Simulation summary

Crystal; Space group; System; Functional; Calculated band gap [eV]; observed
ZrHfSi2O8; C222; -; RPBE; 3.71; -
BiSb3Se3Te3; R3m; +2.4% (001) biaxial strain, out-of-plane dimension fixed; DFT-HSE06; 0.33; -
TaNb; P21/m; -; DFT-PBE; 0.00; -
Sn3GeSSe7; -; 2D form, ε_biax = +1% in plane; HSE06+D3(BJ); 1.23; -
MgHf2O5; Cmcm; -1.6% uniaxial strain along [010]; PBE0@PBE; 7.43; -
AlGaAsSb; Pmm2; +1% uniaxial strain parallel to [100]; DFT-PBE; 0.17; -
InAgSTe; I2_12_12_1; -; HSE06@PBE; 0.99; -
CsCl; Pm-3m; -1.5% biaxial strain in the (110) plane; GW (G0W0 from LDA); 7.66; unstrained CsCl (Pm-3m): band gap = 8.3 eV